* Sr2HfTiO6 (P4/mmm), at 7.5 GPa: HSE06 hybrid DFT volume 12.4 Å³/atom
* C13H12N2O2 (P-1): DSH computed band gap 5.33 eV
* Ru3ZnSi2 (P4/mmm), at 3 GPa: DFT (PBEsol) density of states within about 0.2 eV of the Fermi level 0.623 states/eV per atom
* ZnCd2S2Se (I4mm): DFT-LDA formation energy -0.51 eV/atom
* Ge2H12B2N2 (P21/c), at 2 GPa: LC-ωPBE computed band gap 9.82 eV
* CrTi2N3 (I4/mmm), (001)-plane biaxial strain: -2.25%: DFT (PBEsol) net magnetic moment 0.31 μB/atom
* CoFe2Mn (I4/mmm): MEAM (force field) (remark: without LO-TO splitting) highest zone-center phonon frequency 256 cm-1
* SnO2 (C2/m): G0W0+BSE refractive index at 589 nm with excitons 1.992; vs experiment: SnO2 (P42/mnm): refractive index 1.997 (at 589 nm)
* ordered Hg0.4Cd0.6Te (R3m), (11-20)-plane biaxial strain: -1%: HSE06 hybrid DFT lattice constant c 56.23 Å, density 6.542 g/cm³, mean distance to the nearest neighbour 2.827 Å, shortest distance from Cd to its first shell of neighbours 2.825 Å, longest distance from Cd to its first shell of neighbours 2.834 Å, strain normal to the (11-20) plane 0.858 %
* C6FI2N3O6 (C2): rVV10 hole mass (harmonic mean over directions) 3.393 m_e, shear modulus (Hill average) 7.31 GPa, Young's modulus (Hill average) 18.88 GPa, Poisson's ratio (Hill average) 0.291
* Sr4In2Zn6Sn3Ge5 (Fmm2), +1.5% biaxial strain in the (001) plane: HSE06 hybrid DFT computed band gap 0.00 eV
* Ni2TiZrSi2 (P-4m2), in the ZrTiPt2Si2 lattice: HSE06 hybrid DFT bulk modulus 75 GPa
* ZrMgTe2 (P63/mmc): SCAN hole mass (harmonic mean over directions) 0.751 m_e
* AlGaCu2O4 (P-3m1), (0001)-plane biaxial strain: -0.8%: revTPSS volume 10.4 Å³/atom
* V5IrSi2 (P-4m2): PET-OMat-S (machine-learned potential) volume 13.0 Å³/atom
* Sn4SO7 (R3), +4.5% [0001]/[1-100] shear strain: r2SCAN meta-GGA energy relative to the unstrained cell 6.605 meV/atom, shear stress 3.867 GPa
* C28H12F4N4O2S2 (P-1), at 2 GPa: HSE06+D3 computed smallest direct gap 0.808 eV
* Al5Sc3 (Cmmm): HSE06 hybrid DFT elastic Debye temperature 550.6 K
* Sn2TaS6 (R-3), +2.25% [11-20]/[0001] shear strain: rMGGAC density of states within about 0.2 eV of the Fermi level 0.234 states/eV per atom
* V5OsSi2 (P-4m2): HSE06 hybrid DFT computed band gap 0.00 eV
* rhombohedral B13C2: r2SCAN meta-GGA bulk modulus 230 GPa; vs experiment: bulk modulus 222 GPa (trigonal boron carbide, ordered, single crystal, 293 K, single-crystal XRD in diamond anvil cell)
* Al4Cu5Pt (P3m1): EAM (force field) volume 14.0 Å³/atom
* Ga4B3P7 (Imm2): PET-MAD-S 1.6 (machine-learned potential) shear modulus (Hill average) 80.54 GPa, Young's modulus (Hill average) 194.0 GPa, Poisson's ratio (Hill average) 0.204, Vickers hardness (empirical estimate) 12.16 GPa, longitudinal speed of sound in a polycrystal 7.465 km/s, transverse speed of sound in a polycrystal 4.552 km/s
* Ag6Au2Mn (P-1), under uniaxial strain of -1% in the [100] direction: r2SCAN meta-GGA density of states within about 0.2 eV of the Fermi level 0.305 states/eV per atom, spin polarisation near the Fermi level -13.58 %, largest spin moment on one atom 4.133 μB